Computed values

[PBE] zinc indium tin oxide (ZnIn2SnO6) [P-6m2, hexagonal], at 3 GPa: change in cell volume = -2.074 %
[PET-OMat-S (machine-learned potential)] HfGe2TiO8 [C2/m, monoclinic], (010) biaxial strain, ε = -1%: energy relative to the unstrained structure = 2.341 meV atom⁻¹, mean biaxial stress (tension positive) = -3.565 GPa
[SCAN] BaZnAsF [P4/nmm, tetragonal] (remark: doubtful: it includes the strain energy of another functional's geometry): heat of formation = -2.1 eV atom⁻¹
[PBEsol] Mo3CrCN3 [Pm, monoclinic], at 3 GPa: unit cell dimension a = 5.495 Å, unit cell dimension b = 2.813 Å, unit-cell parameter c = 5.566 Å, ρ_calc = 8.711 g/cc, average nearest-neighbor distance = 2.097 Å, shortest Mo–neighbor distance in the first coordination shell = 2.090 Å
[r2SCAN0] HfSi4C5 [I-4m2, tetragonal]: calculated minimum direct energy gap = 2.312 eV
[PBE+D3(BJ)] tantalum telluride (TaTe2) [R-3m, rhombohedral], +1.5% uniaxial deformation along [11-20]: lowest optical phonon frequency at Γ (imaginary shown as negative) = 110.2 cm⁻¹
[MACE-MPA-0 (machine-learned potential)] barium lanthanum ruthenium oxide (Ba2LaRuO6) [C2/m, monoclinic], at 5 GPa: cell volume per atom = 16 Å³ per atom [experiment: Ba2LaRuO6 (P-1) at ambient pressure: volume 15.59 Å³/atom (diffraction)]
[r2SCAN] HfZrO4 [Pmmn], +3% uniaxial strain along [010]: energy relative to the unstrained structure = 7.084 meV atom⁻¹, uniaxial tensile stress (negative in compression) = 6.891 GPa
[HSE06@PBE] high quartz (SiO2), +3% (0001) biaxial strain, out-of-plane dimension fixed: calculated minimum direct energy gap = 7.329 eV [experiment: unstrained SiO2 (P42/mnm): optical gap 8.75 eV (single crystal, 290 K, optical absorption threshold)]
[PBE] InGa5PAs5 [Cm, monoclinic], (010) biaxial strain, ε = -1.5%: cell volume per atom = 24 Å³ per atom
[MACE-MPA-0 (machine-learned potential)] indium gallium aluminum oxide (InGaAl2O6) [R3, rhombohedral] (remark: without LO-TO splitting): highest Γ-point phonon frequency = 670 cm⁻¹
[PBE] InGaAlAs3 [Imm2], -0.5% uniaxial strain along [010]: energy relative to the unstrained structure = 0.201 meV atom⁻¹, uniaxial tensile stress (negative in compression) = -0.458 GPa
[r2SCAN+SOC] cubic Laves phase Be2Ta, at 12 GPa: calculated bandgap energy = 0.0 eV
[EAM (force field)] intermetallic AgCu2Co2 [R3m, rhombohedral]: elastic stiffness constant C44 = 33.84 GPa, Poisson's ratio (Voigt–Reuss–Hill average) = 0.364, v_L (polycrystal) = 4.505 km/s, S-wave velocity of the polycrystalline material = 2.082 km/s, elastic-constant Debye temperature T_D = 298.0 K
[r2SCAN] hafnium zirconium nitride (HfZrN) [Pm, monoclinic], (001) biaxial strain, ε = -1.5%: distance from Hf to its farthest first-shell neighbor = 2.242 Å, strain perpendicular to the (001) plane = 0.362 %
[PET-OMat-S (machine-learned potential)] indium gallium aluminum phosphide (In3Ga2Al2P7) [R3m, rhombohedral]: polycrystalline shear modulus in the Voigt-Reuss-Hill approximation = 37.93 GPa, VRH Young's modulus = 96.09 GPa, elastic stiffness constant C11 = 123.8 GPa, elastic stiffness constant C12 = 42.95 GPa, elastic stiffness constant C13 = 35.71 GPa, elastic stiffness constant C33 = 141.9 GPa
[PBEsol] intermetallic PdNi6AuIn4 [Pmm2, orthorhombic]: density of states within about 0.4 eV of the Fermi energy = 0.762 states/eV per atom
[LDA] GaBAsSb [Pmm2, orthorhombic]: bulk modulus B = 85 GPa
[r2SCAN] MoGeSi [I4mm, tetragonal]: heat of formation = -0.3 eV atom⁻¹
[PBEsol] CdZnSc4O8 [F-43m]: low-frequency dielectric constant = 17
[SevenNet-0 (machine-learned potential)] nickeline (NiAs) [P63/mmc]: lowest optical phonon frequency at Γ (imaginary shown as negative) = 78.02 cm⁻¹
[WC] Hf3ZrN4 [C2/m] (remark: doubtful: it includes the strain energy of another functional's geometry): heat of formation = -1.9 eV atom⁻¹
[SevenNet-l3i5 (machine-learned potential)] Sr2PtTeO6 [I4/m, tetragonal] (remark: without LO-TO splitting): highest Γ-point phonon frequency = 470 cm⁻¹
[MACE-MPA-0 (machine-learned potential)] Li2BiAsO6 [R3, rhombohedral]: bulk modulus B = 65 GPa